Computed values

## Ti2HfBa3O9 (Pmm2, #25), neutral Ba monovacancy (VBa) (site 2 of 2), 30 atoms per supercell
PBE results
remark: doubtful: the moment doesn't fit the electron count, so bands are partly filled on this k-mesh
cell spin magnetic moment: 1.847 Bohr magnetons
largest atomic spin magnetic moment: 0.300 Bohr magnetons

## (0 0 1)-oriented V2Cl surface (C222, #21), 17.2 Å slab
PBE results
DOS near EF (about ±0.2 eV): 1.462 states/eV per atom

## NiAl (P4/mmm, #123)
MACE-MPA-0 (machine-learned potential) results
remark: doubtful: the cell and its end members may not have kept one structure
alloy formation energy referenced to the Fm-3m phases of aluminum and nickel: -659.3 meV/atom

## Zr2N (P42/mnm, #136), Sn incorporated on the Zr sublattice (SnZr), on 1 of 16 sublattice sites
r²SCAN results
DOS near EF (about ±0.4 eV): 0.469 states/eV per atom

## (0 0 1)-oriented B1 PbS surface, 9.0 Å slab
HSEsol results
calculated energy band gap: 1.44 eV
measured: bulk PbS (Fm-3m): band gap 0.41 eV (powder, diffuse reflectance)

## GaAl3N4 (P3m1), C substituting for N (site 2 of 4), under +3% of biaxial strain in the (0001) plane, 1 in 16
AM05 results
cell spin magnetic moment: 0.959 Bohr magnetons
largest atomic spin magnetic moment: 0.362 Bohr magnetons

## (0 0 1)-oriented NiLaMg2 surface (Cmcm, #63), 16.5 Å slab
MACE-MPA-0 (machine-learned potential) results
E_surf: 0.99 J m⁻²

## (11-20)-oriented wurtzite BP surface (P63mc, #186), 8.0 Å slab
HSE06@PBE results
calculated energy band gap: 1.92 eV
measured: bulk BP (F-43m): band gap 2.2 eV (powder, optical spectroscopy)

## (1 1 0)-oriented InTl surface (Imma, #74), 8.4 Å slab
PW91 results
remark: doubtful
DOS near EF (about ±0.2 eV): 0.607 states/eV per atom

## SnOS (P213, #198)
LDA results
formation enthalpy: -0.94 eV/atom

## diamond-cubic Ge (Fd-3m, #227)
LDA results
νH: 0.218
speed of sound (longitudinal, polycrystalline): 4.995 km/s
transverse sound velocity vt of the polycrystalline aggregate: 2.999 km/s
Debye temperature from elastic constants: 348.4 K
measured: Poisson's ratio 0.28, longitudinal speed of sound 5.41 km/s, transverse speed of sound 3.26 km/s, Debye temperature 378 K (diamond, 0 K)

## MnZn (Pm-3m), (110) surface, 12.7 Å film
LDA results
remark: not the ground state
calculated energy band gap: 0.00 eV

## Ga2In3As5 (Imm2, #44)
r²SCAN results
unit cell dimension a: 4.190 angstrom
lattice parameter b: 21.04 angstrom
lattice constant c: 5.918 angstrom
density: 5.465 g/cm^3
nearest-neighbor distance averaged over all atoms: 2.522 angstrom
minimum atomic pair distance r_min: 2.455 angstrom

## SnCuO2 (P4mm, #99), two-dimensional structure, 3-layer
PBEsol+D3 results
remark: doubtful
DOS near EF (about ±0.2 eV): 0.359 states/eV per atom

## (1 0 0)-oriented Fe6Mn surface (C2/m, #12), 4.4 Å slab
PBE results
work function φ: 4.20 eV

## Ti2SrBaO6 (P4mm, #99), neutral Ti monovacancy (VTi) (5-fold site), 30 atoms per supercell
HSE06 results
calculated max. energy gap near EF: 0.900 eV
calculated highest occupied to lowest unoccupied eigenvalue gap: 0.000 eV
cell spin magnetic moment: 4 Bohr magnetons
largest atomic spin magnetic moment: 0.747 Bohr magnetons
measured: Ba0.5Sr0.5TiO3 (alloy, Pm-3m): optical gap 3.96 eV (film)

## AlGaAs2 (P3m1, #156), neutral As monovacancy (VAs) (site 4 of 6), 48-atom host supercell, chemical potentials taken from the elemental phases
r²SCAN results
remark: doubtful: it includes the strain energy of another functional's geometry
formation energy: 4.26 eV

## ε-InSe, two-dimensional structure, 3-layer
PBE+D3(BJ) results
directionally averaged hole effective mass (harmonic mean): 1.551 m_0

## MoTaS3Se (P3m1, #156), neutral S monovacancy (VS) (site 2 of 3), 24-atom host supercell, chemical potentials taken from the elemental phases
r²SCAN results
remark: doubtful: it includes the strain energy of another functional's geometry
formation energy: 3.21 eV

## Sn2SSe3 (Pc, #7)
optB88-vdW results
directionally averaged hole effective mass (harmonic mean): 1.317 m_0

## (1 0 0)-oriented FeB-type TiSi surface (Pnma, #62), 9.7 Å slab
PET-MAD-S 1.6 (machine-learned potential) results
E_surf: 2.66 J m⁻²

## sphalerite (ZnS), (1 1 0) surface, 7.6 Å slab
HSE06@PBE results
calculated energy band gap: 3.68 eV
measured: bulk ZnS (sphalerite, F-43m): band gap 3.6 eV (at Γ)

## (1 1 0)-oriented ReMoS2Te2 surface (Imm2, #44), 5.0 Å slab
RPBE results
work function φ: 4.44 eV

## Pt2NbSi3 (Pmc21, #26), neutral Nb self-interstitial (Nb_i), 24-atom host supercell, chemical potentials taken from the elemental phases
PET-OMAD-S (machine-learned potential) results
formation energy: 2.72 eV

## Li6La2C2SeS (Cm)
PBE results
cell volume per atom: 15.4 A^3/atom

## (0 1 0)-oriented monoclinic NaOH surface (P21/m, #11), 5.1 Å slab
r²SCAN results
E_surf: 0.57 J m⁻²

## LaCu2Sn2 (P4/nmm)
PBEsol results
cell volume per atom: 20.9 A^3/atom
measured: volume 20.94 Å³/atom (diffraction)

## GaInSe2 (R3m, #160), two-dimensional structure, layer number N = 1
r2SCAN+rVV10 results
remark: doubtful
electron affinity (EA): 4.12 eV

## TaWN2 (Imm2), (100) surface, 4.4 Å film
PBEsol results
DOS near EF (about ±0.2 eV): 0.881 states/eV per atom

## InSbSeTe2 (R3m), sheet, 3 layers
r2SCAN+D3(BJ) results
remark: doubtful: the k-mesh, or the interpolation on it, may be too coarse
work function φ: 5.69 eV

## NbHf3S8 (P2/m, #10), neutral Nb-on-Hf antisite defect (NbHf) (site 1 of 3), 24-atom host supercell, chemical potentials taken from the elemental phases
MACE-MPA-0 (machine-learned potential) results
remark: doubtful: it includes the strain energy of another functional's geometry
formation energy: 1.82 eV

## LaCuCoGe2 (I-4m2), (100) surface, 8.3 Å film
PBEsol results
E_surf: 1.39 J m⁻²